First-principles data

TiNi4Pt5 (P4/mmm) by mBEEF (remark: doubtful) -> net magnetization 0.53 μB per atom
FeNiF6 (R-3), at 2 GPa by DFT (PBEsol) -> net magnetization 0.75 μB per atom
PuSb (Fm-3m) by DFT (PBEsol) -> net magnetization 2.50 μB per atom; vs experiment: saturation moment per atom 0.335 μB (magnetization along the easy [100] axis)
DyCuOSe (P4/nmm, tetragonal), -1.5% biaxial strain in the (100) plane by DFT (r2SCAN) -> net magnetization 1.25 μB per atom
Ni8PdAu3 (P-6m2, hexagonal) by DFT (LDA) -> net magnetization 0.32 μB per atom
fcc Co, spins tetrahedral by DFT (LDA) -> net magnetization 0.00 μB per atom; vs experiment: Co (fcc, Fm-3m): saturation moment per atom 1.7 μB (approximate value)
Y3FeGa5 (P-62m, hexagonal) by SOGGA -> net magnetization 0.15 μB per atom
MoRuIrO6 (P-3m1, trigonal), P-3m1 order with 0% unlike pairs by DFT (PBEsol) -> net magnetization 0.21 μB per atom